DFT-LDA run on tetragonal ordered Ge0.5Si0.5O2(110) slab in I41md, tetragonal, t_film = 6.5 Å finished: conduction band minimum below the vacuum level = 5.8 eV
r2SCAN meta-GGA run on HfO2, (001) slab, approximately 8 Å thick finished: conduction band minimum below the vacuum level = 2.9 eV
revTPSS run on orthorhombic SnO in Pmn21, orthorhombic, free-standing 2D crystal, 2 ML finished: conduction band minimum below the vacuum level = 3.2 eV; vs experiment: SnO (P4/nmm): electron affinity = 3.8 eV (printed film about 4 nm thick, UPS)
GGA-PBE run on trigonal CrLiPBr(11-20) slab in P3m1, trigonal, t_film = 5.3 Å finished: conduction band minimum below the vacuum level = 4.4 eV
GGA-PBE run on CuPt-ordered InAlP2 in R3m, (11-20) surface, 6.0 Å film finished: conduction band minimum below the vacuum level = 5.0 eV
HSE06@PBE run on alpha-quartz GeO2(0001) slab in P3221, trigonal, t_film = 15.2 Å finished: conduction band minimum below the vacuum level = 4.4 eV
HSE06@PBE run on Cs2O, (11-20) film, about 8 Å thick, with K for the outermost Cs finished: conduction band minimum below the vacuum level = 1.3 eV
optB88-vdW run on rock-salt PbTe in Fm-3m, (001) surface, 9.7 Å film finished: conduction band minimum below the vacuum level = 4.0 eV; vs experiment: PbTe (Fm-3m): electron affinity = 4.6 eV (photoemission)